compound & space group & lab value & method & result \\
\hline
hexagonal calcium carbonate & P6$_{3}$22, no. 182 & CaCO3 (R-3c): electronic permittivity = 2.17 (along c, infrared reflectance) & r²SCAN & high-frequency dielectric constant 2.58; lowest optical phonon frequency at Γ 101 1/cm; top of the phonon spectrum at Γ with the LO–TO correction applied 1573 1/cm; mean polar phonon frequency 160 1/cm \\
elpasolite Cs$_{2}$KInF$_{6}$ & Fm$\bar{3}$m, no. 225 & - & r²SCAN & high-frequency dielectric constant 2.19; lowest optical phonon frequency at Γ 30 1/cm; top of the phonon spectrum at Γ with the LO–TO correction applied 502 1/cm \\
orthorhombic lithium metathiogermanate & Cmc2$_{1}$, no. 36 & - & r²SCAN & high-frequency dielectric constant 4.37; lowest optical phonon frequency at Γ 81 1/cm; top of the phonon spectrum at Γ with the LO–TO correction applied 483 1/cm; 1/ε$_{∞}$ − 1/ε_0 0.0865 \\
K2NiF4-type distrontium titanate & - & electronic permittivity = 4.5 (powder, infrared reflectivity fit) & r²SCAN & high-frequency dielectric constant 4.55; lowest optical phonon frequency at Γ 117 1/cm; top of the phonon spectrum at Γ with the LO–TO correction applied 727 1/cm; mean polar phonon frequency 147 1/cm \\
tetragonal BeB$_{2}$S$_{4}$ & P4$_{2}$/m, no. 84 & - & r²SCAN & high-frequency dielectric constant 3.27; lowest optical phonon frequency at Γ 33 1/cm; top of the phonon spectrum at Γ with the LO–TO correction applied 970 1/cm; mean polar phonon frequency 556 1/cm \\
tetragonal Pb$_{3}$LaO$_{4}$Cl & I4mm, no. 107 & - & r²SCAN & high-frequency dielectric constant 5.24 \\
trigonal MgAs$_{2}$O$_{6}$ & P$\bar{3}$1m, no. 162 & - & r²SCAN & high-frequency dielectric constant 3.45; lowest optical phonon frequency 196 1/cm; top of the phonon spectrum at Γ with the LO–TO correction applied 793 1/cm; 1/ε$_{∞}$ − 1/ε_0 0.189 \\
hexagonal KCuSe & P6$_{3}$/mmc, no. 194 & - & r²SCAN & high-frequency dielectric constant 6.56; lowest optical phonon frequency at Γ 51 1/cm; top of the phonon spectrum at Γ with the LO–TO correction applied 211 1/cm \\
tetragonal PbBeGeO$_{4}$ & I$\bar{4}$, no. 82 & - & GGA-PBEsol & high-frequency dielectric constant 4.30; lowest optical phonon frequency at Γ 76 1/cm; top of the phonon spectrum at Γ with the LO–TO correction applied 871 1/cm; mean polar phonon frequency 85 1/cm \\
tetragonal cesium lead tribromide & - & - & r²SCAN & high-frequency dielectric constant 4.12 \\
NaY(O2)2 & Fddd & - & HSE06 & high-frequency dielectric constant 2.88; lowest optical phonon frequency at Γ -55 1/cm; top of the phonon spectrum at Γ with the LO–TO correction applied 976 1/cm \\
villiaumite (sodium fluoride) & - & electronic permittivity = 1.74 & r²SCAN & high-frequency dielectric constant 1.82 \\
orthorhombic perovskite rubidium niobate & - & - & HSE06 & high-frequency dielectric constant 4.16; lowest optical phonon frequency at Γ 134 1/cm; top of the phonon spectrum at Γ with the LO–TO correction applied 832 1/cm \\
Na4SnS4 & P-421c & - & r²SCAN & high-frequency dielectric constant 3.86 \\
cubic perovskite cesium strontium trifluoride & - & - & r²SCAN & high-frequency dielectric constant 2.16; lowest optical phonon frequency at Γ 41 1/cm; top of the phonon spectrum at Γ with the LO–TO correction applied 416 1/cm \\
triclinic RhGeSi$_{2}$As$_{3}$ & P1, no. 1 & - & r²SCAN & high-frequency dielectric constant 18.02 \\